Simulation summary

compound  space group  theory  remark  energy of formation [eV/atom]  lab value
C18H10O2  P2_1/c  r2SCAN+D3(BJ)  -  -0.12  -
Sn2Ga4Ba3  C2/m  PBEsol  -  -0.57  -
ZnPbMg2Se4  Pm  r²SCAN  -  -0.99  -
Os2Y  Fd-3m  r²SCAN  -  -0.32  Os2Y (P63/mmc): formation enthalpy = -0.257 eV/atom (powder, direct synthesis calorimetry at 1473 K)
Al3CoRh2  Cmmm  SevenNet-0 (machine-learned potential)  -  -0.94  -
TaPt3  Pmmn  HSE06  -  -0.88  -
CdLi2GeTe4  I-42m  r²SCAN  -  -0.62  -
Sn2ScLa2  Immm  AM05  doubtful: it includes the strain energy of another functional's geometry  -0.70  -